At the GGA-PBEsol level, the vanadium cobalt germanide VCo$_2$Ge (Fm$\bar{3}$m, #225) (at 8 GPa) shows a magnetic moment of 0.65 μB per atom.
At the r2SCAN+rVV10 level, MnFePd$_3$Ni$_3$ intermetallic (P4mm, #99) ((001) in-plane biaxial strain of -1.5%) shows a magnetic moment of 1.26 μB per atom.
According to rev-vdW-DF2, the molybdenum rhenium telluride MoReTe$_4$ (P$\bar{6}$m2, #187) has a magnetic moment of 0.06 μB per atom.
According to GGA-PBE, elpasolite Rb$_2$KFeF$_6$ has a magnetic moment of 0.50 μB per atom.
At the revPBE level, L12-ordered Fe$_3$Pt shows a magnetic moment of 2.17 μB per atom. Measurements on it find a saturation moment per atom of 2.2 μB (Cu3Au (L1_2) type, ordered, extrapolated to 0 K, magnetization).
At the GGA-PBEsol level, the cobalt nickel cadmium nitride Co$_3$Ni$_3$Cd$_2$N$_2$ (Pmmm, #47) (under uniaxial strain of +1.5% in the [100] direction) shows a magnetic moment of 0.33 μB per atom.
According to PBE0, spinel ZnCr$_2$S$_4$ (Fd$\bar{3}$m, #227) (under uniaxial strain of -0.5% in the [001] direction) has a magnetic moment of 0.86 μB per atom. As measured, unstrained ZnCr2S4 (Fd-3m) has a saturation moment per atom of 0.8571 μB (single crystal, in a saturating field, 1.5 K, pulsed-field magnetisation).
At the LDA level, D03 Fe3Ga (Fm-3m) (at 5 GPa) shows a magnetic moment of 1.44 μB per atom.
At the LDA level, trigonal NbMo2ReS8 (P3m1) ((0001) biaxial strain, ε = +1.5%) shows a magnetic moment of 0.01 μB per atom.
At the PBE+U level, GdCu$_9$Sn$_4$ intermetallic (I4/mcm, #140) shows a magnetic moment of 0.52 μB per atom.
According to GGA-PBEsol, Sb$_2$RuFeO$_6$ (C2/m, #12) (at 5 GPa) (remark: doubtful) has a magnetic moment of 0.42 μB per atom.
According to PBE+U, Li2CoAlF7 (Imma) has a magnetic moment of 0.27 μB per atom.